First-principles data

We ran PBEsol on the (1 1 0) facet of CsCl-type AlNi (14.2 Å film) and found that its E_surf is 1.81 J/m². When the neutral Pd vacancy in PdPt₃Si₄ (Pm) (32-atom cell) is calculated with r²SCAN+SOC, the mean density of states in a window of roughly ±0.4 eV centred on E_F is 0.249 states/eV per atom. When a (101) film of AgO (about 8 Å thick, with Se for the outermost O) is calculated with PBEsol, the mean density of states in a window of roughly ±0.2 eV centred on E_F is 0.373 states/eV per atom. We ran r2SCAN on BaTeO₃ (P2₁/m) and found that its lattice parameter a is 4.623 Å, its unit-cell edge length b is 5.937 Å, its c is 7.094 Å, its density ρ is 5.559 g/cc, its nearest-neighbor distance averaged over all atoms is 2.047 Å and its cell angle beta (conventional cell) is 106.2 degrees. When it is measured, a = 4.633, b = 5.943, c = 7.104 Å (X-ray diffraction, on the paper's own axes). When the (11-20) facet of ordered Sn₀.₅Ge₀.₂₅Si₀.₂₅ (R3m) (8.6 Å film, hydrogen-capped) is calculated with PET-OMat-S+D3(BJ) (machine-learned potential), the surface energy referenced to the bulk and molecular H₂ is 0.423 J/m². When Zn₆Zr₃Nb₂Hf (Cmm2) is calculated with PBE, the mean density of states in a window of roughly ±0.4 eV centred on E_F is 0.707 states/eV per atom and the alloy formation enthalpy from the P4mm parent compounds HfZrZn₂ and NbZrZn₂ is -0.189 meV atom⁻¹. When a H-for-O substitution (site 3 of 3) in Nb₂O₅ (Pbam) (1 in 20) is calculated with SevenNet-l3i5 (machine-learned potential), the ΔE_sub is 4.23 eV. We ran PBEsol0 on HgZn2S2Se (P3m1) and found that its calculated max. energy gap near E_F is 1.107 eV and its calculated E_gap (HOMO-LUMO) is 1.107 eV.